Crystal	Symmetry	System	Functional	Remark	Highest-frequency Γ mode without LO–TO splitting [cm-1]	expt.
ordered Si0.5Ge0.5	R3m, rhombohedral	under biaxial strain of -0.5% in the (0001) plane	Tersoff (force field)	without LO-TO splitting	501	Si0.5Ge0.5 (diamond-type random alloy, Fd-3m): highest zone-centre phonon 490 cm⁻¹ (film, 300 K, Raman scattering)
InLiO	P4/mmm, tetragonal	5 GPa	DFT-LDA	without LO-TO splitting	396	-
fluorite-type PtSn2	Fm-3m, cubic	-	DFT-LDA	without LO-TO splitting	146	-
Ba2OsAlO6	Fm-3m, cubic	-	MACE-MPA-0 (machine-learned potential)	not the ground state; without LO-TO splitting	692	-